With PET-OMat-S (machine-learned potential), we obtain for Pt3Ti5 in No. 115 a shear modulus (Hill average) of 78.57 GPa, a Young's modulus (Hill average) of 205.6 GPa, an elastic constant C11 of 301.6 GPa, an elastic constant C12 of 110.3 GPa, an elastic constant C13 of 116.3 GPa and an elastic constant C33 of 321.7 GPa.

With MACE-MPA-0 (machine-learned potential), we obtain for Mg3Ba3AsP2H3 in No. 146 (remark: without LO-TO splitting) a highest zone-center phonon frequency of 883 cm-1.

Calculations on Y3ZnAl3Si2 in P-62m with PET-OMat-S (machine-learned potential) yield a lowest optical phonon at the zone centre (negative if imaginary) of 111.6 cm⁻¹.

With DFT-PBEsol, we obtain for Sc2Ag2C in R-3m (remark: without LO-TO splitting) a highest zone-center phonon frequency of 514 cm-1.

Calculations on CdAgNaGeSe4 in No. 82 (+0.5% [100] uniaxial strain) with DFT-r2SCAN yield a computed band gap of 1.29 eV.

Calculations on ScGaAl2N4 in Pm (-1.5% biaxial strain in the (100) plane) with DFT-PBEsol yield a volume of 11.3 Å³/atom.

With DFT-r2SCAN, we obtain for SnPt2Rh in No. 123 (-2.4% [110] uniaxial strain) a lattice constant a of 3.913 Å, a lattice constant c of 4.101 Å, a density of 16.19 g/cm³, a mean distance to the nearest neighbour of 2.726 Å, a shortest distance from Pt to its first shell of neighbours of 2.726 Å and a longest distance from Pt to its first shell of neighbours of 2.834 Å.

In experiments on In2Si2O7 (C2/m), the volume is 11.89 Å³/atom (300 K, diffraction). With r2SCAN+rVV10, we obtain for pyrochlore In2Si2O7 a volume of 9.5 Å³/atom.

Calculations on Ru5GeSi4 in No. 123 with TM yield a density of states within about 0.2 eV of the Fermi level of 0.103 states/eV per atom.

Calculations on LaNaTe2 in No. 166 with DFT-PBEsol yield a static dielectric constant of 15.3.

Calculations on CuCo3NiTa in No. 160 with DFT-PBEsol yield a density of states within about 0.4 eV of the Fermi level of 1.202 states/eV per atom, a spin polarisation near the Fermi level of -48.93 %, a shear modulus (Hill average) of 104.2 GPa, a Young's modulus (Hill average) of 272.3 GPa, a highest zone-centre vibration of the computed cell of 439.9 cm⁻¹ and a largest spin moment on one atom of 1.019 μB.

Calculations on ScLaLi2Te4 in No. 10 with r2SCAN+D3(BJ) (remark: doubtful) yield a mean electronic relative permittivity of 8.019 and a long-wavelength refractive index (mean over directions) of 2.832.